Calculated properties

crystal; space group; case; theory; remark; atomic volume [Å3/atom]; experiment
GeO; Pmn21, #31; -; rev-vdW-DF2; -; 16.0; -
PbAgSc; F-43m, #216; -; PET-MAD-S 1.6 (machine-learned potential); -; 23.9; -
AgMgCsTe2; Cmme, #67; -; r2SCAN; -; 36.7; -
TeO3; P6322, #182; -; r2SCAN; -; 10.9; TeO3 (R-3c): volume = 11.35 Å³/atom (diffraction)
BaSeI; C2/m, #12; -; PET-OMat-S (machine-learned potential); -; 41.4; -
In2Cd2Zn3S8; F222, #22; -; LDA; -; 21.9; -
ZnMgO2; C2/m, #12; under 5 GPa; r2SCAN; -; 9.3; -
CuNiRuTa; Pmmm, #47; -; mBEEF; -; 12.9; -
Zr4Te3Se; I4mm; -; HSE06+D3(BJ); -; 21.9; -
AgPtIn2; P4/mmm, #123; -; PET-MAD-S 1.6 (machine-learned potential); doubtful: it relaxed to a cell whose proportions differ from the given one's by over 8%; 18.8; -
KCsTe; P42/mmc, #131; -; MACE-MPA-0 (machine-learned potential); -; 53.5; -
Al3AuCa3Ge2; P-62m, #189; -; r2SCAN; -; 20.6; -
Sn2CdPbSe4; P2/m, #10; uniaxial [100] strain of +1.5%; r²SCAN+SOC; -; 26.8; -
Ge3Se4O2; P1; -; SevenNet-0 (machine-learned potential); -; 24.7; -
HgKCsTe; F-43m, #216; -; PET-OMat-S (machine-learned potential); -; 42.6; -
Ir2Li; Fd-3m, #227; -; MACE-MPA-0 (machine-learned potential); -; 16.0; -